Simulation summary

Within DFT-PBEsol, neutral C at an interstitial site (C_i) in lanthanum rhodium platinum phosphide (La2Rh3PtP4) [C222, #21] (30-atom cell, from the pure elements) is found to have a formation energy of 2.48 eV.
Within PET-MAD-S 1.6 (machine-learned potential), Sc5Se4S [I4/m] is found to have a bulk modulus of 89 GPa.
A 2D slab of copper molybdenum bromide (Cu2MoBr6) [R-3, #148] (1 layer) was studied in r²SCAN+rVV10, where its net magnetic moment equals 0.22 μB/atom.
Br substituting for Te in ScPd5Te [P4/mmm] (1 in 4) was studied in DFT-r2SCAN, where its lattice constant a equals 4.044 Å, its lattice constant c equals 7.473 Å, its mean distance from the doped site to its 8 nearest neighbours equals 2.743 Å and its change in volume per atom equals 0.140 %.
Within WC, a neutral Bi vacancy in Hf6PtBi [Pm-3] (32-atom cell, from the pure elements) (remark: doubtful: it includes the strain energy of another functional's geometry) is found to have a formation energy of 3.53 eV.
Within DFT-HSE06, BNbO4(110) [F-43m, #216] (8.1 Å film) is found to have an ionization energy of 6.75 eV.
Within DFT-HSE06, the Ba-Ga compound Ba5Ga [P4/mmm, #123] is found to have a density of states within about 0.2 eV of the Fermi level of 1.139 states/eV per atom.
Within DFT-HSE06, the (001) surface of cesium thallium niobium telluride (CsTl2NbTe4) [I-42m, #121] (18.0 Å film) is found to have an electron affinity of 3.39 eV.
Within DFT-HSE06, Sb substituting for Zr in K2Li2ZrTe4 [C2] (1 in 4) is found to have a calculated widest gap near the Fermi level of 1.130 eV, a calculated gap between filled and empty levels of 0.621 eV, a net spin moment of the cell of 1 μB and a largest spin moment on one atom of 0.121 μB.
Within DFT-PBEsol, a 2D slab of Sc2PTe2 is found to have a work function of 5.30 eV.
A neutral Al vacancy defect (VAl) (next to 1 As and 3 P) in Al3InP3As [C2, #5] (48-atom cell) was studied in DFT-r2SCAN, where its net spin moment of the cell equals 1 μB and its largest spin moment on one atom equals 0.191 μB.
Ag on the Mg site (AgMg) in Mg-Pd-Bi compound Mg2PdBi [P4/mmm, #123] (1 in 16) was studied in SevenNet-0 (machine-learned potential), where its substitution energy equals 0.73 eV.
Within rVV10, a 2D slab of magnesium aluminum selenide (MgAl2Se4) [R-3m, #166] (1 layer) is found to have a hole mass (harmonic mean over directions) of 0.543 m_e.
The (11-20) surface of Ba-Ir-Ni-Cu compound BaIrNiCu [R3m, #160] (8.4 Å film) was studied in DFT-HSE06, where its density of states within about 0.2 eV of the Fermi level equals 0.346 states/eV per atom.
Within DFT-PBEsol, the (10-10) surface of ZrRuAl [P-62m] (21.0 Å film) is found to have a surface energy of 1.97 J/m2.
Within DFT-r2SCAN, a (100) film of ScAuAg (about 9 Å thick, with Cu for the outermost Ag) is found to have a work function of 3.77 eV.
Within DFT-HSE06, Zn substituting for Cd (site 5 of 5) in Cd8Se3Te5 [Cm] (1 in 16) is found to have a lattice constant a of 9.018 Å, a lattice constant b of 18.05 Å, a lattice constant c of 7.810 Å, a mean distance from the doped site to its 4 nearest neighbours of 2.636 Å and a change in volume per atom of -1.239 %.
Within DFT-PBEsol, monoclinic indium tantalate is found to have a calculated band gap of 3.66 eV.
Within DFT-PBEsol, Ge on the Si site (GeSi) (4-fold site) in cobalt silicide (Co3Si7) [Im-3m, #229] (1 in 28) is found to have a substitution energy of 0.40 eV.
The (010) surface of V-Cu compound V3Cu [Cmmm, #65] (3.9 Å film) was studied in vdW-DF-C09, where its work function equals 4.09 eV.
Within DFT (LDA), B on the Te site (BTe) in rock-salt gallium telluride (3.7% B) is found to have a density of states within about 0.4 eV of the Fermi level of 0.375 states/eV per atom.
Within DFT-HSE06, Sb on the vanadium site (Sb_V) in hafnium vanadium oxide (HfV2O6) [C2/m, #12] (1 in 6) is found to have a calculated widest gap near the Fermi level of 1.522 eV, a calculated gap between filled and empty levels of 1.522 eV, a net spin moment of the cell of 4 μB and a largest spin moment on one atom of 0.792 μB.
Within MVS, a neutral Pb vacancy defect (VPb) in zirconium lead arsenide (Zr5Pb3As) [P63/mcm, #193] (36-atom cell) is found to have a density of states within about 0.4 eV of the Fermi level of 0.573 states/eV per atom.
titanium tantalum boride (Ti2TaB6) [P-31m, #162] was studied in DFT-PBEsol, where its density of states within about 0.4 eV of the Fermi level equals 0.218 states/eV per atom.
Within r²SCAN+D3(BJ), Br on the Se site (BrSe) (site 2 of 5) in AlGa7Te3Se5 [P3m1, #156] (1 in 15) is found to have a lattice constant a of 3.890 Å, a lattice constant c of 32.81 Å, a mean distance from the doped site to its 3 nearest neighbours of 2.679 Å and a change in volume per atom of 0.440 %.
Experimentally, CaF2 (Fm-3m) has a refractive index of 1.434 (at 589 nm). Within DFT-HSE06, calcium fluoride [Fm-3m, #225] is found to have an onset of strong absorption (10 per μm) of 10.17 eV, a reflectance at 589 nm of 3.054 %, a refractive index at 589 nm of 1.423, an extinction coefficient at 589 nm of 0.000, a refractive index at 193 nm of 1.487 and an extinction coefficient at 193 nm of 0.000.
Within HSE12, the (10-10) surface of scandium hafnium boride (Sc2HfB6) [P6/mmm, #191] (18.8 Å film) is found to have a work function of 3.77 eV.
Within DFT-r2SCAN, the (100) surface of GdOs2Si2 [I4/mmm] (8.3 Å film) is found to have a work function of 4.48 eV.
Within BEEF-vdW, a neutral native Ga interstitial (Ga_i) in GaIn3P2As2 [Fmm2, #42] (32-atom cell) is found to have a calculated gap between filled and empty levels of 0.000 eV.
zirconium titanium oxide (Zr4TiO5) [C2/m, #12] was studied in DFT-PBEsol, where its energy of mixing from TiO and ZrO in the C2/m structure equals 20.20 meV/atom.
The (100) surface of Y-Hf-Rh compound Y2HfRh2 [P4/mbm, #127] (6.9 Å film) was studied in DFT-r2SCAN, where its density of states within about 0.2 eV of the Fermi level equals 1.019 states/eV per atom.
Within AM05, Ta substituting for Au in β-Ti3Au [Pm-3n] (1 in 8) (remark: doubtful: it includes the strain energy of another functional's geometry) is found to have a substitution energy of 2.13 eV.